Calculated properties

| Formula | Symmetry | Case | Theory | Result | experiment |
|---|---|---|---|---|---|
| tetragonal K2CaBr4 | #139 | - | DD-PBE0 | computed min. direct gap 6.886 eV | - |
| tetragonal Li2CN2 | #139 | (001) biaxial strain, ε = +0.5% | DFT (PBEsol) | computed min. direct gap 3.633 eV | - |
| gamma-TaNO | - | (100) biaxial strain, ε = -0.8% | HSE06 hybrid DFT | computed min. direct gap 3.592 eV; energy difference ΔE with respect to the unstrained lattice 2.168 meV/atom; mean in-plane stress (negative in compression) -3.063 GPa | unstrained TaNO (C2/m): smallest direct gap 2.59 eV (powder, optical) |
| Ga4AlInN6 | R3 | +2% biaxial strain in the (11-20) plane | DFT (PBEsol) | computed min. direct gap 1.438 eV | - |
| monoclinic Ga6AlInAs7Sb | #8 | -1.5% uniaxial deformation along [001], cell otherwise fixed | LAK | computed min. direct gap 1.157 eV | - |
| tetragonal BaSc2HfO6 | #123 | - | mBJ | computed min. direct gap 2.780 eV | - |
| Sr8SnPbO12 | R-3 | - | WC | computed min. direct gap 2.254 eV | - |
| Ge2Bi2Se5 | - | isolated sheet | mTASK | computed min. direct gap 1.299 eV | - |